First-principles data

Crystal; Space group; Case; experiment; Functional; Remark; Maximum local spin moment [μ_B]
Cs2AgF5; No. 123; neutral silver monovacancy, supercell of 32 atoms; -; r2SCAN+D4; -; 0.403
RbK2TeH; P4/mmm; Bi substituting for Te, 1 in 8; -; PBEsol+D3(BJ); doubtful: differences from other cells or methods may come from unequal k-meshes, smearings or other settings; 0.440
Cr2MoVN4; No. 187; (11-20) face, t_film = 4.1 Å; -; r2SCAN meta-GGA; doubtful: differences from other cells or methods may come from unequal k-meshes, smearings or other settings; 1.891
NaCrSe2; No. 164; -; NaCrSe2 (R-3m): ordered moment = 2.3 μB (for Cr, neutron diffraction); TASK; -; 3.490
V2WMoTe8; No. 25; -; -; HSE06 hybrid DFT; doubtful: the k-mesh, or the interpolation on it, may be too coarse; 1.771
TlCoCl3 (thallium cobalt trichloride); No. 194; -; -; r2SCAN+rVV10; -; 2.615
Ra2ZrSnO6; No. 225; potassium incorporated on the radium sublattice, substituted fraction x = 1/8; -; TASK; -; 0.043
Cs2AgVS4; No. 70; tin incorporated on the vanadium sublattice, substituted fraction x = 1/4; -; DFT (PBEsol); -; 0.077
Ni3Fe; Cm; -; Ni3Fe (Pm-3m): ordered moment = 2.97 μB (for Fe, neutron diffraction); HSE06 hybrid DFT; -; 3.371
Fe2CoNi; No. 160; (11-20) face, t_film = 4.9 Å; -; DFT (PBEsol); -; 2.917
La2FeAlO6; No. 87; -; -; TASK; not the ground state; 4.214
ScZrRuCo; No. 99; (110) face, t_film = 9.0 Å; -; r2SCAN meta-GGA; doubtful; 1.215
Ti2VSn2S10; C2/m; sheet, 1 layer; -; r2SCAN+D3(BJ); -; 1.044
Zr3Fe; No. 123; (110) face, t_film = 9.0 Å; -; DFT (PBEsol); doubtful; 0.379
TlCuBiCl6; C2; (100) surface, 13.8 Å film; -; HSE06 hybrid DFT; -; 0.673
perovskite InCrO3; -; (100) face, t_film = 8.0 Å; -; r2SCAN meta-GGA; not the ground state; 2.546